When a 2D sheet of PbMgO₂ (isotropic in-plane strain of +3%) is calculated with RPBE, the valence band maximum below the vacuum level is 4.5 eV. When orthorhombic CuH₂AsO₄ [Pna2₁] (-1% strain applied along the [010] axis) is calculated with PBE (remark: doubtful: the gap is so narrow that the bands may be inverted), the effective mass of electrons is 0.53 m₀. When KAgBrI [R3m] (at 1.5 GPa) is calculated with PBEsol, the mean atomic volume is 30 Å³ per atom. We ran HSEsol on α-cristobalite SiO2 [P41212] (+2.4% biaxial strain in the (001) plane) and found that its computed lowest direct bandgap is 7.254 eV. Measurements on unstrained SiO2 (P42/mnm) find an optical gap of 8.75 eV (single crystal, 290 K, optical absorption threshold). When WCo3 [Pmmm] (spins alternating (110) planes) is calculated with PBEsol, the total magnetic moment per atom is 0.0 Bohr magnetons per atom. When AsGa2BN4 [Pm] (on the lattice of InGa2BN4) is calculated with LAK (remark: doubtful: this method may have relaxed the cell to another structure than the given one), the effective mass of electrons is 0.41 m₀. We ran PET-OMAD-S (machine-learned potential) on rhombohedral Al₂Hf₅C₃ [R-3m] and found that its Voigt–Reuss–Hill shear modulus is 96.35 GPa, its isotropic Young's modulus in the Voigt–Reuss–Hill (VRH) scheme is 234.7 GPa, its C11 is 279.0 GPa, its C12 is 79.21 GPa, its C13 is 74.24 GPa and its C33 is 237.3 GPa. We ran PBE on monoclinic ZnMg₅O₆ [C2/m] (-2% equibiaxial strain in (001)) and found that its maximum distance from Mg to its first-shell neighbors is 2.121 Å and its (001) out-of-plane strain is 1.005 %. We ran PET-OMat-S (machine-learned potential) on orthorhombic ordered W₀.₅Mo₁.₅N [Imm2] (-1.5% equibiaxial strain in (001)) and found that its mean atomic volume is 12 Å³ per atom. When hexagonal diamond Si [P63/mmc] is calculated with PET-OMAD-S (machine-learned potential), the lowest optical phonon frequency at Γ (imaginary shown as negative) is 84.34 cm⁻¹. We ran PET-MAD-S 1.6 (machine-learned potential) on β-Ti3Au [Pm-3n] (-0.8% biaxial strain in the (001) plane) (remark: without LO-TO splitting) and found that its highest-frequency Γ mode without LO–TO splitting is 301 cm⁻¹. We ran PBE on tetragonal GeBiSbS₄ [I-4m2] and found that its mean atomic volume is 24 Å³ per atom. When cubic silver(I) bromide (AgBr) [Fm-3m] (using the AgCl cell parameters) is calculated with GLLB-SC, the harmonic mean of the directional hole effective masses is 0.509 m₀. In experiments on unstrained AgBr (Fm-3m), the hole mass is 1.71 m_e (single crystal, polaron mass; one of two values from band anisotropy, cyclotron resonance). When hexagonal ordered Ge₀.₅Si₀.₅O₂ [P6₃] is calculated with PBE, the effective mass of electrons is 0.55 m₀. We ran LDA on orthorhombic NiFeB₂ [Amm2] ((001) plane strained biaxially by +1%, remaining dimensions unchanged) and found that its total magnetic moment per atom is 0.3 Bohr magnetons per atom. When rhombohedral Al₃ScO₆ [R3] (-1% equibiaxial strain in (0001)) is calculated with PBEsol, the length of lattice vector a is 4.872 Å, the unit-cell edge length c is 13.31 Å, the calculated density is 4.040 g/cm^3, the mean nearest-neighbour (NN) spacing is 1.877 Å, the shortest O–neighbor distance in the first coordination shell is 1.851 Å and the maximum distance from O to its first-shell neighbors is 2.192 Å. We ran PBEsol on monoclinic Pb₆S₅Se [C2/m] and found that its shortest S–neighbor distance in the first coordination shell is 2.933 Å and its maximum distance from S to its first-shell neighbors is 2.978 Å. When rhombohedral Zn₃Mg₂S₄Se [R3m] is calculated with PBE, the harmonic mean of the directional hole effective masses is 0.433 m₀. We ran PBE+D3(BJ) on rock-salt SnAs [Fm-3m] (at 3 GPa) and found that its mean atomic volume is 23 Å³ per atom. We ran r²SCAN on HgSiBi2 [P3m1] and found that its near-Fermi-level density of states (DOS, window half-width ≈ 0.2 eV) is 0.458 states/eV per atom and its average Fermi velocity is 4.559 10⁵ m/s. We ran PBE on 2H-gallium(III) arsenide and found that its length of lattice vector a is 4.053 Å, its unit-cell edge length c is 6.679 Å, its calculated density is 5.055 g/cm^3 and its mean nearest-neighbour (NN) spacing is 2.487 Å. When it is measured, a = 3.989, c = 6.564 Å (powder). When GaAs (F-43m) is measured, the density is 5.3 g/cm³ (298 K). We ran PBE on tetragonal HfBa₂S₄ [I4/mmm] (-1.5% equibiaxial strain in (100)) (remark: doubtful) and found that its shortest Ba–neighbor distance in the first coordination shell is 3.025 Å. When tetragonal PbPdAg₂O₄ [I-4m2] (at p = 3 GPa) is calculated with MACE-MPA-0 (machine-learned potential), the mean atomic volume is 14 Å³ per atom. We ran PBEsol on FePtNi2 [Pmm2] and found that its length of lattice vector a is 3.683 Å, its b lattice parameter is 3.691 Å, its unit-cell edge length c is 10.63 Å, its calculated density is 12.70 g/cm^3 and its mean nearest-neighbour (NN) spacing is 2.521 Å.